Ac2NiTcO6 (space group No. 14) by r2SCAN+U → calculated density 9.10 g/cm³, energy above the lowest-energy combination of other phases -29 meV atom⁻¹
Y5Bi3 (space group No. 193) by DFT (r2SCAN) → atomic volume 29.1 Å³/atom [measured: Y5Bi3 (Pnma): volume = 28.87 Å³/atom (diffraction)]
V2Fe3IrBe2 (space group Pn-3m) by DFT (r2SCAN) → calculated E_g 0.00 eV
Fe3Se4Br (space group No. 31) by r2SCAN+rVV10 → magnetization M 1.12 Bohr magnetons per atom
NbNS4 (space group No. 2) by r2SCAN+rVV10 → atomic volume 22.3 Å³/atom
Pb2VO4 (space group I4/mmm) by DFT (r2SCAN) (remark: the magnetic order is undecided) → magnetization M 0.00 Bohr magnetons per atom
TiSbI3Cl4 (space group No. 147) by r2SCAN+D4 → magnetization M 0.00 Bohr magnetons per atom
Rb2Au3Tl (space group No. 51) by HSEsol → magnetization M 0.00 Bohr magnetons per atom
Cs3NaTe (space group Pnma), no spin by DFT (PBE) → calculated E_g 0.44 eV
BeMoF6 (space group No. 148) by r2SCAN+U → calculated density 4.16 g/cm³, energy above the lowest-energy combination of other phases 90 meV atom⁻¹
NaTiCl4 (space group No. 14) by r2SCAN+rVV10 → atomic volume 23.1 Å³/atom
Ca2Fe3NiAs4 (space group No. 72) by DFT (r2SCAN) → maximum local magnetic moment 2.78 Bohr magnetons, magnetization 0.00 T, Fermi-level spin polarization magnitude 0.0 %, min(E_non-FM) − E_FM -150 meV per magnetic atom
RbBi2F7 (space group No. 12) by DFT (r2SCAN) → calculated density 5.98 g/cm³, energy above the lowest-energy combination of other phases 38 meV atom⁻¹, cohesive energy per atom 3.83 eV atom⁻¹
LiSmO2 (space group No. 62) by DFT (r2SCAN) (remark: 4f moments left out) → magnetization M 0.00 Bohr magnetons per atom
Mg4Ni3O8 (space group No. 139) by r2SCAN+U+rVV10 → calculated E_g 1.42 eV
K2Ge4Se4S5 (space group No. 1) by DFT (r2SCAN) → atomic volume 27.1 Å³/atom
RbVO2 (space group I-42d) by DFT (PBE) → atomic volume 17.4 Å³/atom
La3W2N7 (space group Fmm2) by DFT (r2SCAN) → E_f -1.30 eV atom⁻¹
CsLuMnTe3 (space group No. 63) by DFT (r2SCAN) → maximum local magnetic moment 4.26 Bohr magnetons, magnetization 0.00 T, min(E_non-FM) − E_FM -62 meV per magnetic atom
CsLuCl4 (space group P2/c) by r2SCAN+rVV10 → atomic volume 34.4 Å³/atom
BaSrTiO4 (space group No. 2) by DFT (r2SCAN) → atomic volume 16.6 Å³/atom
BaBiCuS3 (space group No. 63) by hybrid DFT (HSE06) → calculated E_g 2.22 eV
MgMn4Te5 (space group No. 63) by r2SCAN+rVV10 → magnetization M 0.00 Bohr magnetons per atom
TlOCl (space group No. 59) by hybrid DFT (HSE06) → calculated E_g 1.69 eV